RuCo3Ni2 (space group P3m1) was studied in r2SCAN+SOC, where its net magnetic moment equals 1.18 μB per atom.
tetragonal Ir₃Mn (space group P4/mmm) (under biaxial strain of +0.75% in the (110) plane) was studied in PBEsol (remark: not the ground state), where its net magnetic moment equals 0.00 μB per atom.
Within HISS, Ni5AuAg2 (space group Fmm2) is found to have a net magnetic moment of 0.63 μB per atom.
Within HSEsol, γ′-GaNi₃ is found to have a net magnetic moment of 0.29 μB per atom. Measurements on GaNi3 (Pm-3m) find a saturation moment per atom of 0.029 μB (doped with 0.1 at.% Fe; printed per Fe atom, magnetization).
Within r2SCAN, orthorhombic Ni₄Fe (space group Immm) (under biaxial strain of +1.5% in the (100) plane) is found to have a net magnetic moment of 1.17 μB per atom. When unstrained Fe0.2Ni0.8 (alloy, Fm-3m) is measured, the saturation moment per atom is 1.06 μB (magnetization below 5 K).
Within LDA, NiPt3Co4 (space group C222) is found to have a net magnetic moment of 1.07 μB per atom.
Within r2SCAN, tetragonal VHfN₂ (space group I4₁/amd) (remark: not the ground state) is found to have a net magnetic moment of 0.57 μB per atom.
Fe2NiSn (space group F-43m) was studied in PBEsol+SOC, where its net magnetic moment equals 1.28 μB per atom.